Crystal & Symmetry & System & Method & Remark & Result & measured \\
\hline
zinc-blende SiGe & F-43m & -1% biaxial strain in the (110) plane & SOGGA11-X & - & calculated direct band gap 4.306 eV & - \\
BaAsF & Cmcm & +1% (001) biaxial strain & DFT (r2SCAN) & - & maximum first-shell F–neighbour separation r_max 2.681 Å; strain perpendicular to the (001) plane -0.356 % & - \\
Sc₃GaO & P6₃/mmc & - & DFT (r2SCAN) & - & lattice constant a 6.126 Å; c 5.100 Å; ρ 4.420 g/cm³; mean NN distance 2.371 Å & - \\
Ca3SeC3 & P-6m2 & -0.75% uniaxial strain along [0001] & hybrid DFT (HSE06) & - & calculated direct band gap 2.791 eV; E(ε) − E(0) 0.443 meV/atom; uniaxial stress (+ tensile, − compressive) -0.991 GPa & - \\
magnesium monoxide & R3m & - & vdW-DF-C09 & - & atomic volume 12 Å3/atom & MgO (Fm-3m): volume = 9.35 Å³/atom (300 K, diffraction) \\
ZrAuGa & F4̄3m & - & rSCAN & - & conduction-band effective mass 0.43 m_0 & - \\
InGaN2 & P-4m2 & -1% biaxial strain in the (100) plane & mBJ & - & calculated energy gap 1.4 eV & In0.5Ga0.5N (alloy, wurtzite, P63mc): band gap = 1.75 eV (film, 295 K, optical absorption) \\
Li₃Au₃HF₅ & Cm & - & hybrid DFT (HSE06) & - & atomic volume 12 Å3/atom & - \\
MnSeF & P3m1 & - & DFT (r2SCAN) & - & magnetization M 1.3 μB per atom & - \\
CaBiO₂Cl & P2₁/m & - & DFT (r2SCAN) & without LO-TO splitting & maximum zone-center phonon frequency (no LO-TO splitting) 593 1/cm & - \\
stannite Cu2ZnGeSe4 & I-42m & - & DFT (PBEsol) & - & atomic volume 21 Å3/atom & volume = 21.73 Å³/atom (diffraction) \\
ScNbSe₄ & P2/c & - & DFT (PBEsol) & - & Debye temperature from elastic constants 288.3 K & - \\
LaZrCo2 & P4/mmm & - & hybrid DFT (HSE06) & - & compression modulus 109 GPa & - \\
NaAg₂ScCl₆ & R3 & - & DFT (PBEsol) & doubtful & harmonic average of the effective mass of holes over crystal directions 2.039 m_0 & - \\
sulfurous oxychloride & P2₁/m & - & SevenNet-l3i5+D3(BJ) (machine-learned potential) & without LO-TO splitting & maximum zone-center phonon frequency (no LO-TO splitting) 1176 1/cm & - \\
WPd₃ & I4/mmm & - & TM & - & calculated energy gap 0.0 eV & - \\